Computed values

Calculations on AgEu2Mg [#38] with GGA-PBEsol yield a calculated band gap Eg of 0.00 eV.
With GGA-PBEsol, we obtain for PbCdSnS3 [P3m1] a directional harmonic mean hole mass ⟨1/mh*⟩⁻¹ of 0.412 m₀, a G_VRH of 26.56 GPa, an isotropic Young's modulus in the Voigt–Reuss–Hill (VRH) scheme of 70.46 GPa, an elastic stiffness constant C11 of 101.7 GPa and an elastic stiffness constant C12 of 51.29 GPa.
With MACE-MPA-0 (machine-learned potential), we obtain for MnNi7 [#225] a lowest zone-center optical phonon frequency (negative if imaginary) of 124.8 1/cm.
With GGA-PBEsol, we obtain for MgHfO3 [R3c] (on the lattice of MgTiO3) a calculated direct band gap of 5.475 eV.
With HSE06, we obtain for cubic trivanadium silicide (+0.8% uniaxial strain along [111]) (remark: without LO-TO splitting) a highest Γ-point phonon frequency of 351 1/cm.
With r²SCAN, we obtain for Au2NbV [#123] (-1.5% biaxial strain in the (110) plane) (remark: without LO-TO splitting) a highest Γ-point phonon frequency of 205 1/cm.
Calculations on ZnV2Ga4 [I4/mmm] (on the lattice of MgV2Ga4) with r2SCAN+rVV10 yield a mean density of states in a window of roughly ±0.2 eV centred on EF of 0.413 states/eV per atom.
Calculations on C2Nb3Se4Ta [#8] with rVV10 yield a mean density of states in a window of roughly ±0.4 eV centred on EF of 0.254 states/eV per atom, a G_VRH of 36.17 GPa, an isotropic Young's modulus in the Voigt–Reuss–Hill (VRH) scheme of 91.96 GPa, a max. Γ phonon freq. (computed cell) of 576.6 1/cm, a ΔH_mix relative to Nb2CSe2 (R-3m) and Ta2CSe2 (R-3m) of -2.223 meV atom⁻¹ and a Poisson's ratio (Voigt–Reuss–Hill average) of 0.271.
With MACE-MPA-0 (machine-learned potential), we obtain for CdLiNaO2 [#12] (+2.25% biaxial strain in the (001) plane) a strain energy Es of 5.110 meV atom⁻¹ and an average in-plane stress (tensile positive) of 2.569 GPa.
Calculations on SrRhO6I [P312] with r2SCAN+D3(BJ)-ATM yield a static dielectric constant ε0 of 8.9.
With GGA-PBEsol, we obtain for AlNi2Sc [#194] a room-temperature resistivity of 22.5 uOhm cm.
With PBE0, we obtain for BaMgBiF [P4/nmm] (+2% biaxial strain in the (001) plane, other dimensions held) a calculated band gap Eg of 2.21 eV. When unstrained BaMgBiF (LaOAgS-type (1111) tetragonal, P4/nmm) is measured, the band gap is 0.9 eV (powder, diffuse reflectance).
With GGA-PBEsol, we obtain for NbRu2Ti [#225] a mean atomic volume of 14.8 Å³ per atom.
With r²SCAN, we obtain for KLi2RbS2 [#99] a lattice constant a of 4.357 Å, a lattice constant c of 7.145 Å, a D_calc of 2.480 g/cm³ and a mean NN distance of 2.769 Å.
With rMS-RPBEl, we obtain for AuCa2 [#64] (+0.5% uniaxial strain along [100]) a mean atomic volume of 36.1 Å³ per atom.
Calculations on AlPS2Se [#12] with r2SCAN+D3(BJ) yield a max. Γ phonon freq. (computed cell) of 511.2 1/cm and a ΔH_mix relative to AlPSe3 (C2/m) and AlPS3 (C2/m) of 30.31 meV atom⁻¹.